DFT results

crystal; symmetry; system; theory; remark; V/N [Å³/atom]; measured
NbS; #187; -; DFT (r2SCAN); -; 16; volume 15.55 Å³/atom (diffraction)
ScCu4Zn; #216; -; SCAN+rVV10; -; 13; -
Ti3Cu4Si2; P-62m; -; HSE12s; -; 14; -
Ba2NbO4; I4/mmm; -; MACE-MPA-0 (machine-learned potential); -; 17; -
Lu2InGaN4; #38; -; HSE12s+SOC; -; 15; -
Au2Cu3; I4/mmm; at 6 GPa; DFT-PBEsol; -; 13; -
Al6P3AsSb2; #156; -; GAM; -; 24; -
BaMgAg; P4/nmm; -; DFT (r2SCAN); -; 32; -
Mg3ZnO4; #215; under 4 GPa pressure; rigid-ion Morse (force field); -; 12; -
Y3GeC; #221; -; HISS; -; 22; -
MgZn4S5; #82; -; DFT (LDA); -; 19; -
CdHg5S4Te2; #156; under uniaxial strain of +3% in the [11-20] direction; DFT-PBEsol; -; 28; -
ScGeIO6; #149; -; hybrid DFT (HSE06); -; 13; -
ScInN2; #141; ε_biax = -0.75% in the (001) plane; DFT-PBEsol; -; 12; -
CsLiSe; P42/mmc; -; PET-OMat-S (machine-learned potential); -; 39; -
Hf2PtAu; Cmmm; -; DFT-PBEsol; doubtful: it relaxed to a cell whose proportions differ from the given one's by over 8%; 18; -